r²SCAN+rVV10 predicts that In3P2Sb in I-4m2 has a calculated VBM–CBM gap of 0.32 eV.
HSE06 predicts that TiGe<sub>3</sub>C<sub>4</sub> in R3m (on the lattice of TiSi3C4) has a calculated VBM–CBM gap of 1.58 eV.
HISS+SOC predicts that Li<sub>2</sub>GeSe<sub>2</sub>Te in Imm2 (+3% biaxial strain in the (001) plane) has a calculated VBM–CBM gap of 1.76 eV.
Experiment gives Rb2PdC2 (P-3m1) an optical gap of 2.77 eV (at the absorption edge's inflection point, at an unstated temperature, by diffuse reflectance, on a powder). evGW@r²SCAN gives Rb2PdC2 in P-3m1 a calculated VBM–CBM gap of 2.74 eV.
r²SCAN predicts that AlGaB<sub>2</sub>N<sub>4</sub> in Cm has a calculated VBM–CBM gap of 3.46 eV.
HSE03 predicts that L11 PtCu in R-3m (+4.5% biaxial strain in the (11-20) plane) has a calculated VBM–CBM gap of 0.00 eV.
N12 predicts that TaRb<sub>3</sub>SeTe<sub>3</sub> in R3m has a calculated VBM–CBM gap of 1.45 eV.
HSE06 gives Zr3SiC in Pm-3m a calculated VBM–CBM gap of 0.00 eV.
HSE06 gives SnPb<sub>3</sub>Te<sub>4</sub> in P4/mmm a calculated VBM–CBM gap of 0.72 eV.
HSE06 gives Pt<sub>4</sub>Ti<sub>3</sub> in I4/mmm (+0.8% uniaxial strain along [100]) a calculated VBM–CBM gap of 0.00 eV.
HSE06+D3(BJ) predicts that AlAuSSe in Pm (on the lattice of InAlSSe) (remark: doubtful: a control may not isolate what it is meant to, or may not be quite as described) has a calculated VBM–CBM gap of 0.00 eV.
PBEsol gives In<sub>2</sub>AgCuS<sub>2</sub>Se<sub>2</sub> in P1 (remark: doubtful: the gap is so narrow that the bands may be crossed or inverted) a calculated VBM–CBM gap of 0.03 eV.